Computed values

With r²SCAN, we obtain for diaspore (aluminum oxyhydroxide) an electronic permittivity by r2SCAN of 2.92.
With r²SCAN, we obtain for EuCN2 (Pnma) a volume of 16 Å³/atom.
With PBE, we obtain for orthorhombic platinum silicide (Pnma) a formation energy of -0.7 eV/atom. As measured, it has a formation enthalpy of -120 kJ/mol (298.15 K).
Calculations on CsLi4Cl5 (Cmcm) with PBE yield a formation energy of -1.9 eV/atom.